Simulation summary

Calculations on ZrPd₈ (space group No. 139) (at p = 8 GPa) with r2SCAN meta-GGA yield a volume of 14.9 Å³ per atom.
Calculations on Ta9Ir (space group C2/m) with r2SCAN meta-GGA yield a calculated band gap of 0.00 eV.
With r2SCAN meta-GGA, we obtain for Hg₂Zn₂STe₃ (space group No. 160) a calculated band gap of 0.00 eV.
With LDA+U, we obtain for Pb₂TiO₄ (space group No. 139) a calculated smallest direct gap of 1.741 eV.
With PET-OMat-S (machine-learned potential), we obtain for Mg₃Y₃Au₂Cu (space group No. 189) ((11-20)-plane biaxial strain: +2.4%, cell clamped out of plane) an energy relative to the unstrained cell of 10.28 meV/atom and a mean in-plane stress, positive in tension of 2.906 GPa.
Calculations on Zn₄TaNbO₉ (space group No. 158) with DFT (PBEsol) yield a formation energy of -2.10 eV per atom.
Calculations on C15 ZrCo2 (space group Fd-3m) (+1.5% biaxial strain in the (001) plane) with MACE-MPA-0 (machine-learned potential) yield a volume of 14.0 Å³ per atom. Measurements on unstrained ZrCo2 (Fd-3m) find a volume of 13.89 Å³/atom (diffraction).
Calculations on ZrTi₂N (space group No. 65) with DFT (PBEsol) (remark: without LO-TO splitting) yield a highest zone-center phonon frequency of 650 cm⁻¹.
With DFT (PBEsol), we obtain for Rh6CuNiAl4 (space group I4/mmm) (+2.4% biaxial strain in the (001) plane, other dimensions held) a mean distance to the nearest neighbour of 2.583 Å, a shortest distance from Al to its first shell of neighbours of 2.566 Å and a longest distance from Al to its first shell of neighbours of 3.070 Å.
With HSE12s, we obtain for YO2 (space group I41/amd) a calculated band gap of 0.00 eV.
Calculations on Sn₄PbTe₅ (space group No. 87) with PET-OMAD-S (machine-learned potential) (remark: without LO-TO splitting) yield a highest zone-center phonon frequency of 110 cm⁻¹.
Calculations on GaB₄N₂P₃ (space group No. 160) with rev-vdW-DF2 yield a formation energy of -0.24 eV per atom.
With rev-vdW-DF2, we obtain for A15 V₃Si (space group No. 223) a formation energy of -0.46 eV per atom. When it is measured, the formation enthalpy is -185.6 kJ/mol (powder, calorimetry).
With DFT-LDA, we obtain for Ti₃VO₈ (space group No. 21) a density of states within about 0.4 eV of the Fermi level of 0.335 states/eV per atom, a spin polarisation near the Fermi level of 76.56 % and a largest spin moment on one atom of 0.821 μB.
With PBEsol+DMFT, we obtain for KFeAlH6 (space group P312) (on the lattice of KOsAlH6) a calculated band gap of 1.12 eV.
With r2SCAN meta-GGA, we obtain for MgCdHg₄S₆ (space group No. 8) a hole mass (harmonic mean over directions) of 0.276 m_e.